SrTl₂ (P6₃/mmc, No. 194) by r2SCAN → energy of formation -0.45 eV per atom
Ga₃MnNiRh₃ (R-3m, No. 166) by PBE → energy of formation -0.51 eV per atom
P (phosphorus) (Pm-3m, No. 221) by r2SCAN+rVV10 → energy of formation 0.11 eV per atom [experimental value: P (phase not stated): formation enthalpy = -4.2 kcal/mol (relative to solid P4)]
Mo₉Si₂TiZr₆ (P-3m1, No. 164) by PBE → energy of formation -0.27 eV per atom
high-pressure clinoenstatite (magnesium metasilicate) by r2SCAN0 → energy of formation -3.12 eV per atom [experimental value: MgSiO3 (Pbca): formation enthalpy = -1546 kJ/mol (298.15 K, critical evaluation of calorimetric and phase-equilibrium data)]
GeRuY (P4/nmm, No. 129) by PBE → energy of formation -0.70 eV per atom
Br₄Cs₂Sr (Pbam, No. 55) by r2SCAN+rVV10 → energy of formation -2.20 eV per atom
AlN (aluminum nitride) (Fm-3m, No. 225) by r2SCAN → energy of formation -1.46 eV per atom [experimental value: AlN (P63mc): formation enthalpy = -318 kJ/mol (298.15 K)]
LiMo₂N₅Sc₂ (P6₃/mmc, No. 194), spin-unpolarized by r2SCAN → energy of formation -1.27 eV per atom
Cl₅CrTl₃ (I4/mcm, No. 140) by PBE → energy of formation -0.95 eV per atom
CuNi₂Si (Fm-3m, No. 225) by r2SCAN → energy of formation -0.33 eV per atom
Rb2NiO3 (Cmcm) by r2SCAN → energy of formation -1.21 eV per atom
Gd2Pb (P63/mmc) by PBE → energy of formation -0.47 eV per atom
HfOS (P4/nmm) by PBE → energy of formation -2.46 eV per atom
corundum-type cobalt(III) oxide, spin-unpolarized by r2SCAN+rVV10 → energy of formation -1.39 eV per atom
BaO₃Re (C2/m, No. 12) by r2SCAN → energy of formation -2.36 eV per atom
NdP₄RbRu₄ (C2/m, No. 12) by r2SCAN → energy of formation -0.86 eV per atom
Ga₂Ge₂La (P6₃/mmc, No. 194) by PBE → energy of formation -0.38 eV per atom
NiPb₃ (Cmce, No. 64) by r2SCAN → energy of formation 0.08 eV per atom
hexagonal LiBH4 (P63mc) by r2SCAN → energy of formation -0.34 eV per atom [experimental value: LiBH4 (Pnma): formation enthalpy = -190.8 kJ/mol (298 K)]
Al₂LuPt (Cmcm, No. 63) by PBE → energy of formation -0.97 eV per atom
GeHfTe₄ (Pmn2₁, No. 31) by r2SCAN+rVV10 → energy of formation -0.51 eV per atom
OsTa₂W (P4₂/mmc, No. 131) by PBE → energy of formation -0.23 eV per atom
Ba2LaRuO6 (C2/m) by PBE → energy of formation -2.38 eV per atom